[MACE-MPA-0 (machine-learned potential)] RuPdIrSi6 (P3m1): isotropic shear modulus μ (Hill approximation) = 18.27 GPa, aggregate Young's modulus Y (VRH) = 52.84 GPa, single-crystal elastic constant C11 = 203.1 GPa, single-crystal elastic constant C12 = 156.0 GPa, single-crystal elastic constant C13 = 140.4 GPa, single-crystal elastic constant C33 = 198.8 GPa
[revPBE] orthorhombic GeS (Pnma), biaxially strained by -1.2% in the (100) plane: CBM effective mass = 0.25 m_0
[DFT (PBEsol)] InCl (Cmcm) (remark: doubtful): εs = 50.5
[DFT (PBE)] Ag3Cu2In (P-6m2), +1.5% biaxial strain in the (0001) plane: average in-plane stress (σxx + σyy)/2 (tensile > 0) = 1.991 GPa
[PET-OMat-S (machine-learned potential)] B2AsSb (P-4m2): ΔHf = 0.25 eV atom⁻¹
[DFT (PBE)] BaSrTi₂O₆ (Fm3̄m), biaxially strained by -0.75% in the (001) plane: strain energy = 1.673 meV/atom, average in-plane stress (σxx + σyy)/2 (tensile > 0) = -2.564 GPa
[optB88-vdW] ZnGeN₂ (R3m): ΔHf = -0.11 eV atom⁻¹
[rSCAN] MoAg (Cmmm), uniaxially strained by -2% along [001]: calculated band gap = 0.00 eV
[HSEsol] cubic PbZrO₃ (Pm3̄m): calculated band gap = 3.37 eV
[SCAN] HfZr₂SiO₈ (C2/m): calculated band gap = 2.98 eV
[PET-OMat-S (machine-learned potential)] Ti3Co2NiSi3 (Amm2), -1.5% uniaxial strain along [100]: strain energy = 1.287 meV/atom, σ (uniaxial, tension positive) = -2.083 GPa
[DFT (PBE)] Mg₄ZnO₅ (Immm), in the Mg₄CdO₅ lattice: CBM effective mass = 0.28 m_0
[DFT-LDA] tetragonal ZrOS (P4/nmm), -3.6% biaxial strain in the (110) plane, other dimensions held: CBM effective mass = 0.38 m_0
[r2SCAN meta-GGA] ThO2 (Fm-3m), -2% biaxial strain in the (001) plane: mean atomic volume = 14.3 A^3/atom; vs measured: unstrained ThO2 (Fm-3m): volume = 14.63 Å³/atom (diffraction)
[mBJ] Cd₄HfSnO₈ (P2/m) (remark: doubtful): orientationally averaged effective hole mass (harmonic average) = 1.753 m_0
[DFT (PBEsol)] Fe₂CoPd (P4/mmm): density ρ = 9.487 g/cm3, mean distance to the closest neighbouring atom = 2.479 angstrom, cell length a = 2.695 angstrom, lattice constant c = 6.676 angstrom, mean bond length between the Pd site and its 14 nearest neighbours = 2.762 angstrom
[DFT (PBEsol)] Al₂NP (R3̄m), uniaxially strained by +0.75% along [11̄00]: mean atomic volume = 11.8 A^3/atom
[DFT (PBE)] L12 Pt₃Pb (Pm3̄m): average DOS within approximately ±0.2 eV of the Fermi level = 0.289 states/eV per atom, Fermi velocity averaged over the Fermi surface = 2.921 10⁵ m/s, ħω_p (directional average) = 2.061 eV, product of resistivity and electron mean free path, averaged over directions = 36.25 10⁻¹⁶ Ω m²
[DFT (PBEsol)] In₂Te₅ (I4/m), uniaxially strained by +1.5% along [001] (remark: doubtful): εs = 24.5
[PBEsol+U] MgTiO₃ (R3̄), in the MnTiO₃ lattice (remark: doubtful): orientationally averaged effective hole mass (harmonic average) = 2.394 m_0
[PET-OMat-S (machine-learned potential)] NiCu₃ (Cmmm), biaxially strained by -2.4% in the (100) plane: mean atomic volume = 11.2 A^3/atom
[PET-OMat-S+D3(BJ) (machine-learned potential)] LaAsO₄ (I4₁/amd), external pressure of 16 GPa (remark: without LO-TO splitting): top zone-centre optical mode = 921 cm-1
[HSE06 hybrid DFT] NaCuSe (P4/nmm), uniaxially strained by +2% along [110]: calculated lowest direct bandgap = 1.248 eV
[HSE03] FeI₂, nanosheet: largest on-site spin moment = 3.579 μ_B
[PET-MAD-S 1.6 (machine-learned potential)] La₃AlP (Pm3̄m): isotropic shear modulus μ (Hill approximation) = 26.42 GPa, aggregate Young's modulus Y (VRH) = 66.70 GPa, single-crystal elastic constant C11 = 130.1 GPa, single-crystal elastic constant C12 = 5.13 GPa, single-crystal elastic constant C44 = 13.55 GPa, Hill-averaged Poisson ratio = 0.262
[DFT (PBE)] GeSi3O8 (Pmmm), +2.25% shear strain between [001] and [100]: calculated lowest direct bandgap = 3.967 eV
[DFT (PBE)] Li₃PTe₄ (I4̄2m): orientationally averaged effective hole mass (harmonic average) = 0.725 m_0
[DFT (PBE)] Hf2V (P-3m1): average DOS within approximately ±0.2 eV of the Fermi level = 1.037 states/eV per atom
[DFT (PBE)] ZrTiSi₄ (F222), +2.25% shear deformation between [010] and [100]: mean distance to the closest neighbouring atom = 2.606 angstrom, minimum first-shell distance around Zr = 2.650 angstrom, largest Zr–ligand distance in the first coordination shell = 2.891 angstrom
[LDA (VWN)] Fe₃Ni₂ (Fmmm), biaxially strained by +0.5% in the (001) plane: average DOS within approximately ±0.2 eV of the Fermi level = 1.152 states/eV per atom, spin polarisation near the Fermi level = -6.26 %, largest on-site spin moment = 2.322 μ_B; vs measured: unstrained Fe0.6Ni0.4 (alloy, Fm-3m): ordered moment = 2.44 μB (polycrystal, for Fe, 298 K, disordered, neutron scattering)
[MACE-MPA-0 (machine-learned potential)] NaCl-type SnSb, uniaxially strained by +1% along [001]: strain energy = 1.037 meV/atom, σ (uniaxial, tension positive) = 1.113 GPa
[SCAN] YbMg₂SbBi (P3m1): CBM effective mass = 0.25 m_0